How well do first-principles methods describe Pd6P (P21/c)?

### Volume
| source | value | notes |
|---|---|---|
| DFT (r2SCAN) | 15.02 Å³/atom | calculated |
| measured | 14.72 Å³/atom | diffraction |